DFT results

At the rev-vdW-DF2 level, Fe-site Ag (Ag_Fe) in FeI2 in P-3m1 (with 11.1% silver) shows a lattice constant a of 3.999 Å, a c of 6.697 Å, a mean distance between the dopant and its 6 nearest neighbours of 2.949 Å and a per-atom volume change ΔV/V0 of 1.619 %.
At the PBE level, Si-site Al (Al_Si) (site 2 of 2) in RuNiSi2 in Pmn2_1 (with 12.5% aluminum) shows a lattice constant a of 3.043 Å, a cell length b of 5.532 Å, a c of 6.241 Å, a mean distance between the dopant and its 8 nearest neighbours of 2.525 Å and a per-atom volume change ΔV/V0 of 1.018 %.
According to PBE, Sn-site In (In_Sn) in SnGe2Si5 in R3m (1 out of 4) has a lattice constant a of 4.003 Å, a c of 39.75 Å, a mean distance between the dopant and its 4 nearest neighbours of 2.551 Å and a per-atom volume change ΔV/V0 of -0.264 %.
At the PBE level, Al-site Si (Si_Al) in Nb2AlC MAX phase in P6_3/mmc ((0001) biaxial strain ε∥ = -0.75% (ordered-cell indexing), 1 of 8 sublattice sites) shows a lattice constant a of 3.093 Å, a c of 13.90 Å, a mean distance between the dopant and its 12 nearest neighbours of 2.957 Å and a per-atom volume change ΔV/V0 of -0.766 %.
At the r2SCAN+D3(BJ) level, SnGeBi4Te8 in Cm shows a lattice constant a of 28.55 Å, a cell length b of 4.360 Å, a c of 7.556 Å, a mass per unit volume of 7.260 g/cm³, a mean nearest-neighbour (NN) spacing of 3.022 Å and a β (conventional cell) of 95.08 deg.
According to PBE, Al substituting for Si (next to 3 Mo, 5 Si and 2 W) in W2MoSi6 in C2/m (1 in 18) has a lattice constant a of 8.546 Å, a cell length b of 3.224 Å, a c of 9.679 Å, a mean distance between the dopant and its 10 nearest neighbours of 2.652 Å and a per-atom volume change ΔV/V0 of 0.561 %.
At the PBEsol level, Zn8S7Se in P3m1 shows a lattice constant a of 3.812 Å and a c of 24.94 Å.
At the rev-vdW-DF2 level, Mo-site In (In_Mo) (site 3 of 3) in WMo3S4Te4 in Pm (1 out of 6) shows a lattice constant a of 5.882 Å, a cell length b of 3.393 Å, a c of 13.60 Å, a mean distance between the dopant and its 6 nearest neighbours of 2.751 Å and a per-atom volume change ΔV/V0 of 3.768 %.
In experiments on Zr2Fe (I4/mcm), a = 6.369, c = 5.591 Å (powder X-ray diffraction). At the r2SCAN level, Zr2Fe in I4/mcm shows a lattice constant a of 6.224 Å and a c of 5.748 Å.
According to PBE+D3(BJ), Sb2SSeTe in R3m has a lattice constant a of 4.058 Å and a c of 28.23 Å.
At the PBEsol level, Co-site Fe (Fe_Co) (site 9 of 9) in Co9Cu5 in P3m1 (with 3.7% iron) shows a lattice constant a of 2.467 Å, a c of 28.51 Å, a mean distance between the dopant and its 12 nearest neighbours of 2.498 Å and a per-atom volume change ΔV/V0 of 0.086 %.
According to r2SCAN+D3(BJ), S-site N (N_S) (site 1 of 4) in TaMo3S8 in P-6m2 (with 3.12% nitrogen) has a lattice constant a of 3.199 Å, a c of 24.62 Å, a mean distance between the dopant and its 3 nearest neighbours of 2.003 Å and a per-atom volume change ΔV/V0 of -0.445 %.
According to PBEsol, Se substituting for As in InGa2AsSb2 in P3m1 (1 in 4) has a lattice constant a of 4.357 Å, a c of 10.59 Å, a mean distance between the dopant and its 4 nearest neighbours of 2.703 Å and a per-atom volume change ΔV/V0 of 1.486 %.
According to PBEsol, Pd5PtGe3 in Amm2 has a lattice constant a of 3.485 Å, a cell length b of 11.51 Å, a c of 6.660 Å, a mass per unit volume of 11.75 g/cm³, a mean nearest-neighbour (NN) spacing of 2.515 Å and a min. internuclear distance of 2.461 Å.
According to PBE, B substituting for C (site 3 of 5) in Si6C5Ge in P1 (1 in 10) has a lattice constant a of 3.165 Å, a cell length b of 5.706 Å, a c of 8.662 Å, a mean distance between the dopant and its 4 nearest neighbours of 1.982 Å and a per-atom volume change ΔV/V0 of 1.626 %.
At the PBEsol level, Ga3AlAs4 in P-4m2 (under +1% of biaxial strain in the (001) plane) shows a lattice constant a of 4.066 Å.
When Na4TeO5 (P-1) is measured, a = 5.563, b = 5.714, c = 8.462 Å (on the paper's own axes). At the PBE level, Na4TeO5 in P-1 shows a lattice constant a of 5.774 Å, a cell length b of 5.816 Å, a c of 8.633 Å, a mass per unit volume of 3.881 g/cm³, a mean nearest-neighbour (NN) spacing of 2.114 Å and a mean nearest-neighbour (NN) distance of tellurium for a coordination number of 6 of 1.996 Å.
According to PBEsol, TiSiO4 in C2 has a lattice constant a of 9.160 Å, a cell length b of 5.189 Å and a c of 9.151 Å.
At the r2SCAN level, Se substituting for As (site 5 of 6) in In2AlAs3 in P3m1 (1 in 24) shows a lattice constant a of 4.225 Å, a c of 20.79 Å, a mean distance between the dopant and its 4 nearest neighbours of 2.737 Å and a per-atom volume change ΔV/V0 of 0.882 %.
According to PBE, Cd2TeSe in P-4m2 has a lattice constant a of 4.539 Å and a c of 6.397 Å.
At the r2SCAN level, Te substituting for Sb (site 3 of 5) in In4GaSb5 in R3m (20% Te) shows a lattice constant a of 4.655 Å, a c of 56.47 Å, a mean distance between the dopant and its 4 nearest neighbours of 2.936 Å and a per-atom volume change ΔV/V0 of 3.972 %.
According to PBE, MgZn3O4 in R3m has a lattice constant a of 3.267 Å and a c of 31.89 Å.
At the PBE level, Mg2GeSiN4 in Pc shows a lattice constant a of 5.126 Å, a cell length b of 5.429 Å, a c of 8.325 Å, a mass per unit volume of 3.729 g/cm³, a mean nearest-neighbour (NN) spacing of 1.853 Å and a β (conventional cell) of 127.9 deg.
At the PBEsol level, a two-dimensional crystal of Y2Te2Se shows a lattice constant a of 4.200 Å and a distance between the outermost atomic planes of 6.873 Å.
According to PBEsol, C-site B (B_C) in Si9C in R3m (1 out of 4) has a lattice constant a of 3.691 Å, a c of 46.06 Å, an average nearest-neighbor distance at the doped site of 2.000 Å and a per-atom volume change ΔV/V0 of 0.278 %.
According to PBE, Zn5Se2Te3 in F222 has a lattice constant a of 6.014 Å, a cell length b of 6.014 Å and a c of 29.94 Å.
At the r2SCAN level, ScGa4Al3N8 in Pm shows a lattice constant a of 5.526 Å, a cell length b of 3.193 Å and a c of 10.34 Å.
At the PBEsol level, GeSi2N4 in I-42d shows a lattice constant a of 6.543 Å, a c of 6.635 Å, a mass per unit volume of 4.322 g/cm³, a mean nearest-neighbour (NN) spacing of 1.759 Å and a mean nearest-neighbour (NN) distance of silicon for a coordination number of 4 of 1.746 Å.
At the PBE level, Hf substituting for Zr in Zr2CN in R-3m (12.5% Hf) shows a lattice constant a of 3.287 Å, a c of 16.11 Å, a mean distance between the dopant and its 6 nearest neighbours of 2.308 Å and a per-atom volume change ΔV/V0 of -0.491 %.
According to r2SCAN, Ga-site Zn (Zn_Ga) in GaAlP2 in P-4m2 (1 out of 8) has a lattice constant a of 3.861 Å, a c of 5.456 Å, a mean distance between the dopant and its 4 nearest neighbours of 2.362 Å and a per-atom volume change ΔV/V0 of -0.152 %.
At the r2SCAN level, In-site Ti (Ti_In) (site 2 of 3) in InAlAs2 in P1 (1 out of 6) shows a lattice constant a of 4.127 Å, a cell length b of 6.799 Å, a mean distance between the dopant and its 4 nearest neighbours of 2.509 Å and a per-atom volume change ΔV/V0 of -0.900 %.
According to LDA, AlGaO3 in R3c has a lattice constant a of 4.850 Å, a c of 13.09 Å, a mass per unit volume of 5.408 g/cm³, a mean nearest-neighbour (NN) spacing of 1.870 Å and a min. internuclear distance of 1.862 Å.